Calculated properties

InGaMgO4 (space group R3m, rhombohedral) by DFT (LDA) -> V/N 11.4 Å³ per atom
PuSi2 (space group Cmmm, orthorhombic) by MS1 -> largest local magnetic moment (spin contribution) 5.113 μ_B
La2NiFeSi4 (space group Amm2) by PET-OMat-S (machine-learned potential) -> lowest optical phonon frequency at Γ (imaginary shown as negative) 104.8 cm⁻¹
Mn14CrCo (space group P4/mmm), at 12 GPa by DFT-PBEsol -> density of states within about 0.4 eV of the Fermi energy 1.367 states/eV per atom
brookite TiO2 (space group Pbca, orthorhombic) by SCAN -> hole effective mass (harmonic mean over directions) 1.507 m0 [experimental value: TiO2 (anatase, I41/amd): hole mass = 0.8 m_e]
In5AlP4Sb2 (space group Cm), -0.5% uniaxial strain along [010] by hybrid DFT (HSE06) -> computed lowest direct bandgap 0.428 eV
Rh2O3(II)-type Fe2O3, (100)-plane biaxial strain: -1.5% by DFT (r2SCAN) -> V/N 9.9 Å³ per atom [experimental value: unstrained Fe2O3 (R-3c): volume = 10.06 Å³/atom (diffraction)]
Nb2V3Fe (space group R-3m, rhombohedral) by SevenNet-0 (machine-learned potential) -> lowest optical phonon frequency at Γ (imaginary shown as negative) 91.13 cm⁻¹
Au3Ag4 (space group Immm) by DFT (r2SCAN) -> V/N 17.4 Å³ per atom
Nb4P5 (space group I4/m, tetragonal), +1% (001) biaxial strain, out-of-plane dimension fixed by DFT (r2SCAN) -> density of states within about 0.2 eV of the Fermi energy 0.507 states/eV per atom
Ni4CoAl5 (space group P4/mmm, tetragonal) by MS-PBEl (remark: doubtful: it includes the strain energy of another functional's geometry) -> ΔE_f -0.68 eV per atom
Sr4Se3 (space group R-3m) by DFT (LDA) -> density of states within about 0.2 eV of the Fermi energy 0.240 states/eV per atom
zircon-type ScPO4, uniaxially strained by +2.4% along [100] by DFT (r2SCAN) -> computed lowest direct bandgap 5.328 eV
Y4Ir7Ge6 (space group Im-3m, cubic) by PET-OMAD-S (machine-learned potential) -> isotropic aggregate V_P 4.867 km/s, shear sound speed (polycrystalline) 2.765 km/s, elastic-constant Debye temperature T_D 357.3 K
sulvanite-type Cu3TaS4 (space group P-43m) by hybrid DFT (HSE06) -> computed lowest direct bandgap 3.437 eV
Hf3NbSe8 (space group P-6m2) by DFT (LDA) (remark: doubtful: it includes the strain energy of another functional's geometry) -> ΔE_f -1.07 eV per atom